{"compound": "B5PAs3Sb", "space_group": "R3m", "system": "(11-20) surface, 6.8 Å film", "method": "DFT (r2SCAN)", "ionization energy [eV]": 5.38}
{"compound": "B3Si", "space_group": "Imma, No. 74", "method": "HISS", "calculated widest gap near the Fermi level [eV]": 2.518, "calculated gap between filled and empty levels [eV]": 2.518, "measured": "band gap 2.0 eV (diffuse reflectance)"}
{"compound": "Ni3P4PdTi3", "space_group": "Pm, No. 6", "method": "SevenNet-l3i5 (machine-learned potential)", "energy of formation [eV/atom]": -0.98}
{"compound": "Sc2Ag3", "space_group": "I4/mmm", "method": "vdW-DF-C09", "density of states within about 0.4 eV of the Fermi level [states/eV per atom]": 0.716}
{"compound": "In3Al6B2C", "space_group": "C2/m", "method": "DFT (r2SCAN)", "volume [Å³/atom]": 17.6}
{"compound": "TaTe8Zr3", "space_group": "R-3m, No. 166", "system": "neutral zirconium vacancy defect (Vac_Zr), 24-atom cell, from the pure elements", "method": "DFT (r2SCAN)", "remark": "doubtful: it includes the strain energy of another functional's geometry", "defect formation energy [eV]": 4.66}
{"compound": "Ni3Sr2", "space_group": "P-3m1, No. 164", "system": "(10-10) face, 3.5 Å film", "method": "PBEsol+SOC", "remark": "doubtful: it includes the strain energy of another functional's geometry", "surface energy [J/m2]": 1.18}
{"compound": "Cl5Cs2Tl", "space_group": "I4mm, No. 107", "system": "(100) face, 7.7 Å film", "method": "DFT (r2SCAN)", "calculated band gap [eV]": 2.95}
{"compound": "AlIrMnNb", "space_group": "F-43m, No. 216", "system": "gallium substituting for aluminum (Ga_Al), 25% Ga", "method": "hybrid DFT (HSE06)", "remark": "doubtful: the average over energy may be far from the value at the Fermi level itself, and can even change the other way", "density of states within about 0.4 eV of the Fermi level [states/eV per atom]": 0.015}
{"compound": "Ag3CuLa2Sn4", "space_group": "P-4m2, No. 115", "system": "neutral silver on the tin site (Ag_Sn) (site 2 of 3), 30-atom cell, from the pure elements", "method": "r²SCAN+SOC", "remark": "doubtful: it includes the strain energy of another functional's geometry", "defect formation energy [eV]": 0.30}
{"compound": "Cl6MnNa2Pb", "space_group": "R3, No. 146", "system": "bromine substituting for chlorine (Br_Cl) (site 1 of 2), 1 in 24", "method": "DFT (r2SCAN)", "lattice constant a [Å]": 6.926, "lattice constant c [Å]": 18.68, "mean distance from the doped site to its 4 nearest neighbours [Å]": 2.887, "change in volume per atom [%]": 0.668}
{"compound": "Ga3Si5V4", "space_group": "P1, No. 1", "method": "mBEEF", "remark": "doubtful: it includes the strain energy of another functional's geometry", "energy of formation [eV/atom]": -0.08}
{"compound": "Mg2S3TeZn2", "space_group": "P3m1, No. 156", "system": "neutral zinc interstitial (Zn_i), 32-atom cell, from the pure elements", "method": "PBEsol+D3(BJ)", "defect formation energy [eV]": 2.10}
{"compound": "AlPS4", "space_group": "C2/m", "system": "sheet, 1 layer", "method": "r²SCAN+D3(BJ)", "hole mass (harmonic mean over directions) [m_e]": 1.190}
{"compound": "InTi2", "space_group": "I4/mmm, No. 139", "system": "vanadium substituting for titanium, 1 in 18", "method": "hybrid DFT (HSE06)", "remark": "doubtful: the cells may be in different spin or electronic states, so their differences needn't come from the stated change", "density of states within about 0.4 eV of the Fermi level [states/eV per atom]": 0.405}
{"compound": "Li3Tl", "space_group": "Fm-3m, No. 225", "method": "vdW-DF", "density of states within about 0.4 eV of the Fermi level [states/eV per atom]": 0.394}